Computed values

Compound & Symmetry & Case & Theory & Remark & Result & measured \\
\hline
Ti2Cu3Ni & Cmmm & - & PBEsol & - & calculated band gap 0.00 eV & - \\
tetragonal Sr2HfTiO6 & #123 & at 2.5 GPa & r2SCAN+D3(BJ)-ATM & - & volume 12.7 Å³ per atom & - \\
triclinic Sr10N4SeS3 & #1 & - & HSE06 & - & density 4.022 g/cm³; mean distance to the nearest neighbour 2.646 Å; lattice constant a 7.423 Å; lattice constant b 7.451 Å; lattice constant c 9.465 Å; mean distance from the Sr site to its first shell of neighbours 2.865 Å & - \\
trigonal Ba3OS2 & #164 & P-3m1 order with 17% unlike pairs & HSE06 & - & volume 28.5 Å³ per atom & - \\
TaFe6Ga & P4/mmm & - & LAK & - & density of states within about 0.2 eV of the Fermi level 0.611 states/eV per atom; spin polarisation near the Fermi level -16.80 %; largest spin moment on one atom 2.530 μB & - \\
tetragonal AgTiPt6 & #123 & - & PET-MAD-S 1.6 (machine-learned potential) & - & lowest optical phonon at the zone centre (negative if imaginary) 74.00 cm⁻¹ & - \\
trigonal Fe6PtNi2 & #164 & - & PBEsol & - & magnetic moment 1.91 μB per atom & - \\
hcp Fe & P63/mmc & +2% uniaxial strain along [1-100] & PBEsol & - & density of states within about 0.2 eV of the Fermi level 1.183 states/eV per atom; mean Fermi velocity 3.658 10⁵ m/s; energy relative to the unstrained cell 6.318 meV/atom; uniaxial stress, positive in tension 9.993 GPa & - \\
KCu4S3 & P4/mmm & - & optB88-vdW & - & density of states within about 0.2 eV of the Fermi level 0.487 states/eV per atom & - \\
orthorhombic HfTiV2N4 & #25 & +0.8% uniaxial strain along [001] & TPSS & - & density of states within about 0.2 eV of the Fermi level 0.606 states/eV per atom & - \\
orthorhombic K2SBr3Cl3 & #42 & - & PBEsol & - & electron effective mass 0.38 electron masses & - \\
triclinic C13H16Ru & #2 & - & DD-RSH-CAM & - & calculated band gap 5.57 eV & - \\
Cs2KMoF6 & Fm-3m & - & r2SCAN & - & magnetic moment 0.30 μB per atom & - \\
orthorhombic VFeAs2 & #26 & - & r2SCAN & - & formation energy -0.33 eV per atom & - \\
tetragonal MnPt3Ni12 & #123 & - & PBEsol & - & density of states within about 0.4 eV of the Fermi level 1.435 states/eV per atom; spin polarisation near the Fermi level -36.63 %; largest spin moment on one atom 3.157 μB & - \\
monoclinic C6F4S4 & #14 & - & HSE06+D3(BJ) & - & lowest optical phonon at the zone centre (negative if imaginary) 34.02 cm⁻¹ & - \\
monoclinic BaLaFeTaO6 & #8 & on the lattice of BaLaFeBiO6 & r2SCAN & - & magnetic moment 0.40 μB per atom & - \\
Zn2SiSe4 & Fd-3m & - & HSE06 & - & calculated band gap 0.27 eV & - \\
monoclinic Pt3Se4Te2 & #8 & at 4.5 GPa & HSE06+D3(BJ) & - & density of states within about 0.2 eV of the Fermi level 0.198 states/eV per atom & - \\
TiZr3SSe7 & P3m1 & +3.6% biaxial strain in the (0001) plane & LDA & doubtful: the gap is so narrow that the bands may be crossed or inverted & calculated smallest direct gap 0.143 eV & - \\
orthorhombic LiSb3O4Br2 & #38 & +2% biaxial strain in the (100) plane & MS1 & - & calculated band gap 1.90 eV & - \\
monoclinic CoTi2S4 & #12 & - & MACE-MPA-0 (machine-learned potential) & - & formation energy -1.15 eV per atom & - \\
tetragonal NiRhCu6 & #123 & - & PET-OMat-S (machine-learned potential) & without LO-TO splitting & highest zone-center phonon 250 cm⁻¹ & - \\
monoclinic CuP2MoSe6 & #12 & - & HSE06 & - & largest spin moment on one atom 0.359 μB & - \\
Nb2Mn3Co & R-3m & - & PBEsol & - & formation energy -0.23 eV per atom & - \\
monoclinic B4N2PSb & #8 & - & HSE06 & - & density of states within about 0.2 eV of the Fermi level 0.097 states/eV per atom & - \\
CuNi2IO6 & R3 & - & PBEsol & without LO-TO splitting & highest zone-center phonon 537 cm⁻¹ & - \\
trigonal TiSn2S6 & #162 & - & r2SCAN+rVV10 & - & hole mass (harmonic mean over directions) 0.679 m_e & - \\
2H-barium nickel trioxide & - & - & HSE06 & doubtful & electron effective mass 1.34 electron masses & - \\
hexagonal ZrO & P-62m & +1.5% biaxial strain in the (0001) plane, other dimensions held & r2SCAN & doubtful & energy relative to the unstrained cell 7.966 meV/atom & - \\
cubic Sr2FeCrSe6 & #225 & - & PBEsol & - & formation energy -0.77 eV per atom & - \\
cubic perovskite potassium tantalum oxide & - & - & r2SCAN & - & calculated band gap 2.63 eV & band gap = 3.5 eV (powder, diffuse reflectance) \\